a (111)-oriented δ-H2Ti surface (5.1 Å thick) was studied in r2SCAN meta-GGA, where its computed band gap equals 0.00 eV. Measurements on bulk H2Ti (Fm-3m) find a band gap of 0 eV (metallic, no gap).